Al2In2BiAs2Sb (Pmm2)
functional: PBE+D4
theoretical band gap: 0.0 eV

CrNbO4 (I-4m2)
functional: GGA-PBEsol
density of states within about 0.2 eV of the Fermi level: 0.144 states/eV per atom
spin polarisation near the Fermi level: 70.22 %

LuVHg (Fmm2)
functional: MACE-MPA-0 (machine-learned potential)
shear modulus (Hill average): 28.94 GPa
Young's modulus (Hill average): 73.74 GPa
Poisson's ratio (Hill average): 0.274
longitudinal speed of sound in a polycrystal: 2.878 km/s
transverse speed of sound in a polycrystal: 1.606 km/s
elastic Debye temperature: 192.8 K

Zr2Nb2MoC5 (R-3m), ε_biax = -1.5% in the (11-20) plane
functional: GGA-PBE
volume: 12 Å³ per atom

rock-salt LiBr (Fm-3m)
functional: r²SCAN
melting point: 732.4 K
lab value: melting point = 823 K (evaluated literature value)

TaSiGe2 (P-4m2)
functional: LDA
volume: 23 Å³ per atom

NaZn4Bi2 (R-3m)
functional: GGA-PBEsol
volume: 23 Å³ per atom

vacancy-ordered double perovskite K2SnCl6 (Fm-3m)
functional: GGA-PBEsol
mean electron effective mass: 0.44 electron masses

HfSnS4, two-dimensional crystal
functional: GGA-PBE
ionization potential: 6.5 eV

ordered Mg0.5Zn0.5O (Cm), ε_biax = +1.5% in the (001) plane
functional: PBE+D3(BJ)
hole mass (harmonic mean over directions): 0.834 m_e

fluorite-type CoSi2 (Fm-3m), -1.5% biaxial strain in the (001) plane
functional: PET-OMAD-S (machine-learned potential)
energy relative to the unstrained cell: 4.810 meV/atom
mean in-plane stress, positive in tension: -3.995 GPa

ZrWSiN (R3m)
functional: PET-OMat-S (machine-learned potential)
formation energy: -0.4 eV per atom

W2MoN3 (P-6m2)
functional: GGA-PBE
density of states within about 0.2 eV of the Fermi level: 0.534 states/eV per atom

CuAu-ordered GaP0.5As0.5, (001) in-plane biaxial strain of +1.6%, no out-of-plane cell relaxation
functional: GGA-PBE
hole mass (harmonic mean over directions): 0.095 m_e
energy relative to the unstrained cell: 5.046 meV/atom
mean in-plane stress, positive in tension: 2.359 GPa

hexagonal La2O3 (P-3m1), -1% biaxial strain in the (0001) plane
functional: GGA-PBEsol
theoretical smallest direct gap: 3.855 eV
lab value: La2O3 (C-form, Ia-3): optical gap = 5.6 eV (film, onset of strong absorption, UV absorption edge)

ordered Cd0.5Hg0.5S0.5Se0.5 (P3m1)
functional: Stillinger-Weber (force field)
volume: 26 Å³ per atom